First-principles data

| Crystal | Symmetry | Functional | Calculated band gap [eV] | experiment |
|---|---|---|---|---|
| La$_4$O$_5$Se$_2$ | C2/m | G0W0 with spin-orbit coupling | 2.2 | - |
| CrB$_3$O$_6$ | P6$_3$/mmc | r2SCAN+U | 3.5 | - |
| Sb2SeS2 | Pnma | HSEsol | 1.6 | Sb2SeS2 (alloy, Pnma): band gap 1.42 eV (film, optical transmission) |
| Li2MnZnP2 | P4/nmm | DFT-HSE06 | 1.5 | - |
| GeF$_2$ | I$\bar{4}$ | r2SCAN+rVV10 | 3.8 | - |
| ZrB$_6$ | Pm$\bar{3}$m | DFT-r2SCAN | 0.1 | - |
| Hg3AsTe4I | P63mc | HSE06+D3 | 1.7 | - |
| CH$_3$Br | Cmc2$_1$ | DFT-HSE06 | 6.0 | - |